{"compound": "Mg2ZnSSe2", "space_group": "Cmc21", "system": "Hg substituting for Zn, 1 in 8", "method": "DD-PBE0", "computed width of the largest electronic gap close to EF [eV]": 3.811, "computed HOMO-LUMO gap [eV]": 3.811}
{"compound": "monoclinic Ba7OSb4", "space_group": "C2/m, monoclinic", "method": "DD-RSH-CAM", "computed width of the largest electronic gap close to EF [eV]": 1.805, "computed HOMO-LUMO gap [eV]": 1.805}
{"compound": "tetragonal Ag2HgO4", "space_group": "I41/a, tetragonal", "method": "HSE", "computed width of the largest electronic gap close to EF [eV]": 1.869, "computed HOMO-LUMO gap [eV]": 1.869}
{"compound": "orthorhombic ClO4Y3", "space_group": "Cmcm, orthorhombic", "system": "sulfur atom occupying an oxygen lattice site (S_O) (site 1 of 3), substituted fraction x = 1/16", "method": "DD-RSH-CAM", "computed width of the largest electronic gap close to EF [eV]": 6.198, "computed HOMO-LUMO gap [eV]": 6.198}
{"compound": "tetragonal CsI2K2ORb", "space_group": "I4mm, tetragonal", "system": "neutral vacant rubidium site (Va_Rb), supercell of 35 atoms", "method": "DD-PBE0", "remark": "doubtful", "computed width of the largest electronic gap close to EF [eV]": 2.648}
{"compound": "InAl3N4", "space_group": "Pm", "system": "C substituting for N (site 4 of 4), 25% C", "method": "r²SCAN", "computed width of the largest electronic gap close to EF [eV]": 1.227, "computed HOMO-LUMO gap [eV]": 0.000}
{"compound": "monoclinic AlGaInP3", "space_group": "Pm, monoclinic", "method": "optPBE-vdW", "computed width of the largest electronic gap close to EF [eV]": 1.279, "computed HOMO-LUMO gap [eV]": 1.279}
{"compound": "triclinic Al2Fe3Si3", "space_group": "P-1, triclinic", "system": "carbon atom occupying a silicon lattice site (C_Si) (7-fold site), 16.7% C doping", "experiment": "undoped Al2Fe3Si3 (P-1): band gap 0.18 eV (polycrystal, Arrhenius plot of resistivity)", "method": "HSE12", "computed width of the largest electronic gap close to EF [eV]": 1.496, "computed HOMO-LUMO gap [eV]": 1.496}
{"compound": "Cd2AlBiO6", "space_group": "R3", "method": "vdW-DF3-opt2", "computed width of the largest electronic gap close to EF [eV]": 1.985, "computed HOMO-LUMO gap [eV]": 0.582}
{"compound": "monoclinic GeNaO5Sb", "space_group": "C2/c, monoclinic", "system": "nitrogen atom occupying an oxygen lattice site (N_O) (site 2 of 3), substituted fraction x = 1/20", "method": "PBEsol+D3", "remark": "doubtful", "computed width of the largest electronic gap close to EF [eV]": 0.973}
{"compound": "3R-CuO2Y", "experiment": "CuO2Y (phase not stated): optical gap 3.5 eV", "method": "DD-RSH-CAM", "computed width of the largest electronic gap close to EF [eV]": 5.097, "computed HOMO-LUMO gap [eV]": 5.097}
{"compound": "tetragonal Bi2CsMg2Rb", "space_group": "P4mm, tetragonal", "system": "neutral rubidium-on-cesium antisite defect (Rb_Cs), supercell of 48 atoms", "method": "GGA-PBEsol", "computed width of the largest electronic gap close to EF [eV]": 0.413, "computed HOMO-LUMO gap [eV]": 0.413}